Computed values

When TiSiGe [Amm2] ((010) biaxial strain, ε∥ = +1.5%, ε⊥ = 0) is calculated with DFT (PBEsol), the calculated band-gap energy is 0.00 eV.

When hcp cobalt metal [P63/mmc] is calculated with HISS, the calculated band-gap energy is 0.00 eV. Experimentally, Co (P63/mmc) has a band gap of 0 eV (a metal, no gap).

We ran DFT-LDA on MgLi2SnS4 [P-42m] and found that its calculated band-gap energy is 1.69 eV.

We ran HSE06@PBE on potassium tetrahydridozincate [I4/mmm] and found that its calculated band-gap energy is 2.37 eV.